Calculated properties

With AM05, we obtain for Mn6ZrGe6 (P6/mmm, #191) a density of states N(E) averaged over approximately EF ± 0.4 eV of 0.613 states/eV per atom, a spin polarization P close to the Fermi level of 6.49 % and a highest spin magnetic moment among all atomic sites of 1.965 μ_B. Experiment gives it an ordered moment of 2.06 μB (for Mn, 300 K, neutron powder diffraction). Calculations on YPdZnGe2 (I-4m2) with r²SCAN+D3(BJ) yield a density of states N(E) averaged over approximately EF ± 0.4 eV of 0.207 states/eV per atom. Calculations on the Ga_Al defect in AlRu2Nb (Fm-3m, #225) (1 in 8) with mBEEF yield a density of states N(E) averaged over approximately EF ± 0.4 eV of 0.060 states/eV per atom. Calculations on the Y_La defect (3-fold site) in SnPt2La5 (Fmmm, #69) (1 in 20) with DFT (r2SCAN) yield a density of states N(E) averaged over approximately EF ± 0.4 eV of 0.921 states/eV per atom.